1. tetragonal Mn2PCl (space group P4mm, No. 99): TPSS total magnetic moment per atom 0.00 μB/atom
2. 4H-BaMnO3, biaxially strained by +1.5% in the (11-20) plane: PBEsol (remark: not the ground state) total magnetic moment per atom 0.60 μB/atom
3. cubic Mn2FeSb (space group F-43m, No. 216): PBEsol (remark: doubtful) total magnetic moment per atom 0.75 μB/atom
4. orthorhombic Li2MnF4 (space group Cmmm, No. 65), (001) in-plane biaxial strain of +2%, no out-of-plane cell relaxation: PBEsol total magnetic moment per atom 0.71 μB/atom
5. rhombohedral MnNiS2 (space group R-3m, No. 166): PBEsol (remark: doubtful) total magnetic moment per atom 0.76 μB/atom
6. tetragonal Fe2CoMn (space group P4/mmm, No. 123): PBEsol total magnetic moment per atom 0.13 μB/atom
7. Hf2CoNi3Si4 (space group C222): LAK total magnetic moment per atom 0.15 μB/atom
8. TlCrTe2 (space group P4/mmm): PBE total magnetic moment per atom 1.04 μB/atom
9. rock-salt VN (space group Fm-3m, No. 225), using the TiN cell parameters: PBEsol total magnetic moment per atom 0.00 μB/atom
10. NdOI (space group P4/nmm): PBE+D3(BJ) total magnetic moment per atom 1.00 μB/atom
11. Ca2MnNiO5 (space group Ima2): r²SCAN total magnetic moment per atom 0.11 μB/atom
12. tetragonal PbVO2S (space group P4/mmm, No. 123), under 9 GPa: BLYP total magnetic moment per atom 0.19 μB/atom
13. tetragonal HgMnSbO4 (space group P4322, No. 95): r²SCAN total magnetic moment per atom 0.66 μB/atom
14. trigonal ZrV2SSe5 (space group P3m1, No. 156), biaxially strained by -3.6% in the (0001) plane: r²SCAN total magnetic moment per atom 0.23 μB/atom
15. trigonal FeNiSbBr (space group P3m1, No. 156): PBEsol total magnetic moment per atom 0.49 μB/atom
16. Heusler Ni2MnIn: WC total magnetic moment per atom 1.06 μB/atom [experiment: saturation moment per atom = 1.028 μB (5 K, SQUID magnetometry)]